HSE06 hybrid DFT run on Tl3Co(NO2)6 (Fm-3) finished: calculated minimum direct band gap = 2.82 eV, calculated Eg (with SOC) = 2.36 eV
HSE06 hybrid DFT run on AgAl3As2Se2 (P-4m2, no. 115) finished: calculated minimum direct band gap = 2.06 eV, calculated Eg (with SOC) = 1.99 eV, calculated density = 4.31 g cm⁻³, ΔE vs. competing phases = 18 meV per atom
r2SCAN+rVV10 run on MoTeSe (Pnma, no. 62) finished: calculated minimum direct band gap = 1.15 eV
HSE06 hybrid DFT run on Ca5Sb2Te2 (R-3m, no. 166) finished: calculated minimum direct band gap = 2.52 eV, calculated Eg (with SOC) = 1.77 eV, calculated density = 3.82 g cm⁻³, ΔE vs. competing phases = 75 meV per atom
HSE06 hybrid DFT run on InGeSe3 (R-3) finished: calculated minimum direct band gap = 1.82 eV, calculated Eg (with SOC) = 1.40 eV
HSE06 hybrid DFT run on Rb2AgBiCl6 (Fm-3m) finished: calculated minimum direct band gap = 3.81 eV
HSE06 hybrid DFT run on cesium calcium hydride Cs4Ca3H10 (I4/mmm, no. 139) finished: calculated minimum direct band gap = 4.10 eV, calculated Eg (with SOC) = 4.10 eV
HSE06 hybrid DFT run on Zn3BeTe4 (P-43m) finished: calculated minimum direct band gap = 2.79 eV, calculated Eg (with SOC) = 2.46 eV
HSE06 hybrid DFT run on potassium phosphide K2P3 (Fddd, no. 70) finished: calculated minimum direct band gap = 1.65 eV
HSE06 hybrid DFT run on lithium dysprosium oxide LiDyO2 (Pnma, no. 62) (remark: 4f levels left out) finished: calculated minimum direct band gap = 6.30 eV
HSE06 hybrid DFT run on BeCdGe2P4 (I-42m) finished: calculated minimum direct band gap = 1.06 eV, calculated Eg (with SOC) = 0.92 eV
HSE06 hybrid DFT run on Pb4Ti3TeO13 (R3m, no. 160) finished: calculated minimum direct band gap = 3.21 eV, calculated Eg (with SOC) = 2.26 eV
HSE06 hybrid DFT run on ZrTi2O6 (Pbcn) finished: calculated minimum direct band gap = 4.93 eV, calculated Eg (with SOC) = 4.89 eV, calculated density = 5.00 g cm⁻³, ΔE vs. competing phases = 15 meV per atom; vs measured: density 4.77 g/cm³ (srilankite)
HSE06 hybrid DFT run on potassium lithium telluride KLiTe (P4/nmm, no. 129) finished: calculated minimum direct band gap = 3.37 eV
HSE06 hybrid DFT run on copper magnesium tin sulfide (I-4, no. 82) finished: calculated minimum direct band gap = 1.51 eV, calculated Eg (with SOC) = 1.50 eV; vs measured: Cu2MgSnS4 (I-4): band gap 1.55 eV (film, optical absorption)
HSE06 hybrid DFT run on In4SnSe8 (R3m) finished: calculated minimum direct band gap = 0.58 eV, calculated Eg (with SOC) = 0.40 eV
HSE06 hybrid DFT run on Cu2HgGeSe3S (Cm, no. 8) finished: calculated minimum direct band gap = 0.62 eV
HSE06 hybrid DFT run on Cs2PtC2 (P-3m1) finished: calculated minimum direct band gap = 2.00 eV, calculated Eg (with SOC) = 1.53 eV
HSE06 hybrid DFT run on BaAu2SiSe4 (I222, no. 23) finished: calculated minimum direct band gap = 1.55 eV, calculated Eg (with SOC) = 1.32 eV
HSEsol run on jeppeite (potassium hexatitanate) finished: calculated minimum direct band gap = 4.66 eV, calculated density = 3.68 g cm⁻³, ΔE vs. competing phases = -20 meV per atom; vs measured: band gap 3.5 eV (powder), density 3.3 g/cm³ (single crystal, 298 K)
HSE06 hybrid DFT run on tin dithiocyanate (P-1, no. 2) finished: calculated minimum direct band gap = 3.24 eV, calculated Eg (with SOC) = 3.14 eV; vs measured: optical gap 3.37 eV (powder, diffuse reflectance)
r2SCAN+rVV10 run on YAg3Te3 (R-3) finished: calculated minimum direct band gap = 1.38 eV
HSE06 hybrid DFT run on Ba2Sr5B4S13 (C2/c, no. 15) finished: calculated minimum direct band gap = 3.45 eV, calculated Eg (with SOC) = 3.44 eV
r2SCAN+U+rVV10 run on Ti2GeO6 (P-31m, no. 162) finished: calculated minimum direct band gap = 2.54 eV